Simulation summary

compound	symmetry	system	method	remark	result	lab value
As1 Bi1 Fe2 O6	R3	+2% isotropic strain within the (0001) plane	DFT (PBEsol)	-	DOS within ~0.2 eV of E_F 0.426 states/eV per atom; spin polarisation near the Fermi level -99.64 %; largest single-site spin moment (m_max) 3.534 μ_B; mean in-plane stress (negative in compression) 5.232 GPa	-
S7 Sn4 Te1	R3m	-	HSE06 hybrid DFT	-	computed direct gap E_g,dir 0.945 eV	-
AlTaO4	C2/m	-1.5% uniaxial strain along [010]	r2SCAN meta-GGA	-	longest Ta–neighbour distance in the first coordination sphere 2.284 angstrom; mean strain normal to the load axis 0.399 %	-
Mg5 O6 Zn1	C2/m	+1.2% isotropic strain within the (001) plane	DFT (PBEsol)	-	average electron effective mass 0.32 m0	-
NiAs-type chromium monotelluride	P63/mmc	+1.2% isotropic strain within the (11-20) plane	DFT (PBE)	-	net magnetic moment μ 1.76 μB/atom	unstrained CrTe (P63/mmc): saturation moment per atom = 1.2 μB (extrapolated to 0 K)
S5 Ta2	Cmmm	-	vdW-DF	-	DOS within ~0.2 eV of E_F 0.618 states/eV per atom	-
CoNiGeSi	P21/m	+0.75% uniaxial strain along [001]	DFT (PBE)	-	cell volume per atom 12.8 A^3/atom	-
Cd1 Hf5	P-62m	-	rSCAN	doubtful: it includes the strain energy of another functional's geometry	formation enthalpy 0.04 eV atom⁻¹	-
NbPtSe4	P2/m	at 2 GPa	PBE+D3(BJ)	-	DOS within ~0.2 eV of E_F 0.629 states/eV per atom	-
Al1 Ga4 N5	I-4m2	+1.5% biaxial strain in (100), no Poisson relaxation	GFN1-xTB (tight binding)	-	strain energy 4.092 meV/atom; mean in-plane stress (negative in compression) 3.273 GPa	-
L12 Ni3Ge	Pm-3m	-	SCAN	doubtful	DOS within ~0.2 eV of E_F 0.493 states/eV per atom	-
As4P3Br3	-	sheet, -2.4% uniaxial strain along a shortest lattice vector	DFT (PBE)	-	in-plane transverse strain 0.337 %	-
Al1 Ga1 O3	R3c	+1% isotropic strain within the (0001) plane	GW (G0W0 from PBEsol)	-	computed direct gap E_g,dir 6.383 eV	Al1 Ga1 O3 (alloy, R-3c): band gap = 6.45 eV (film, XPS energy-loss onset)
Al3 Cu2	P-3m1	+1.6% biaxial strain in (0001), no Poisson relaxation	PET-OMat-S (machine-learned potential)	without LO-TO splitting	ω_max(Γ) 332 cm⁻¹	-
silicon carbide	P63/mmc	-	PET-MAD-S 1.6 (machine-learned potential)	-	ΔE relative to R3m 887.3 meV/atom	-
N2 Nb1 Ta1	P3m1	-	PET-MAD-S 1.6 (machine-learned potential)	-	cell volume per atom 13.0 A^3/atom	-
As1 Ga2 P1	P-4m2	fixed Al2PAs cell	DFT-LDA	-	elastic constant C33 125.3 GPa; elastic constant C44 62.97 GPa; Poisson's ratio (Hill) 0.234; polycrystalline longitudinal elastic wave velocity v_l 5.488 km s⁻¹; transverse sound velocity v_t of the polycrystalline aggregate 3.233 km s⁻¹; θ_D from the mean sound velocity 385.9 K	-
Dy2Fe2Zn	Fdd2	-	DFT (PBE)	-	cell volume per atom 19.0 A^3/atom	-
C1 Ge2 Si9	P3m1	-	GFN1-xTB (tight binding)	-	lowest zone-center optical phonon frequency (negative if imaginary) -48.51 cm⁻¹	-
O5 Sb1 Ta1	I4mm	10 GPa	LAK	doubtful	hole eff. mass (directional harmonic avg.) 1.463 m0	-
cadmium sulphide	P3m1	+3% isotropic strain within the (0001) plane	r2SCAN meta-GGA	-	average electron effective mass 0.15 m0	unstrained CdS (hexagonal, P63mc): electron mass = 0.21 m_e
low cristobalite (silicon dioxide)	-	3 GPa	r2SCAN+rVV10	-	lowest zone-center optical phonon frequency (negative if imaginary) 86.29 cm⁻¹	-
Ba1 Cr1 Sb2	I4/mmm	uniaxial strain ∥ [001]: +1.5%, transverse dimensions constant	DFT (PBE)	-	DOS within ~0.2 eV of E_F 0.744 states/eV per atom; largest single-site spin moment (m_max) 3.303 μ_B; strain energy 1.026 meV/atom; σ (uniaxial, tension positive) 0.833 GPa	-
Al1 Ga1 N1 P1	Cm	-	DFT (PBEsol)	-	cell volume per atom 15.0 A^3/atom	-